Simulation summary

| Crystal | Space group | Case | Method | Remark | Calculated electronic band gap [eV] | experiment |
|---|---|---|---|---|---|---|
| Ir3Cd7 | Im-3m | -1.5% isotropic strain within the (111) plane | r2SCAN | - | 0.00 | - |
| MnNi2 | P21/m | - | HSE12s | - | 0.00 | - |
| CoCu11 | C2/m | +3% isotropic strain within the (010) plane | HSE06 | - | 0.00 | - |
| C4H9NO2Se | P-1 | - | r²SCANh | - | 4.99 | - |
| SnSTe | I212121 | - | SCAN+rVV10 | - | 0.95 | - |
| Rb2SiAsP | Ima2 | using the K2SiAsP cell parameters | HSE12s | - | 1.82 | - |
| LaYTa2O8 | C2 | +1% isotropic strain within the (001) plane | r2SCAN | - | 4.58 | - |
| C5FeO5 | C2/c | - | MN12-SX | - | 4.79 | - |
| CsLiCdSe2 | P2/m | - | PBEsol | doubtful: it relaxed to a cell whose proportions differ from the given one's by over 8% | 1.81 | - |
| LuFeNO | P4/mmm | AFM ↑↓↑↓ | HSE06 | doubtful | 1.27 | - |
| C17H15NO4 | P1 | +1% isotropic strain within the (001) plane | r²SCAN+D3(BJ) | - | 2.64 | - |
| TaTiMoPd | P4mm | +3% shear strain between [100] and [001] | r2SCAN | - | 0.00 | - |
| HfOS | P213 | +3% strain along the [001] axis, no transverse cell relaxation | HSE06@PBE | - | 4.07 | - |
| InGa4AlN6 | P3 | - | MVS | - | 2.54 | - |
| Tl2CdTiS4 | I-42m | - | GLLB-SC | - | 2.73 | - |
| RuAl2 | Fm-3m | using the PtAl2 cell parameters | HSE12s | - | 0.00 | unstrained RuAl2 (Fddd): band gap 0.3 eV (polycrystal, 95% dense, Arrhenius fit of resistivity above 500 K) |
| Cu2HgSiSeS2Te | Cm | - | BEEF-vdW | - | 0.24 | - |
| MoNi3 | Pm-3n | - | optB88-vdW | - | 0.00 | - |
| Fe6AlGe | P-6m2 | no spin | HISS | - | 0.00 | - |
| InBN2 | P3m1 | - | DD-PBE0 | - | 1.66 | - |
| Ag5NiSn2 | R3m | on the lattice of Cu5NiSn2 | HSE06 | - | 0.00 | - |
| C6H12N2O8 | P-1 | - | r²SCAN+D3(BJ) | - | 4.06 | - |
| Ir4HgTl3 | P4/mmm | - | HSE06 | - | 0.00 | - |
| InGaAl2N3P | Imm2 | - | PBEsol | - | 0.00 | - |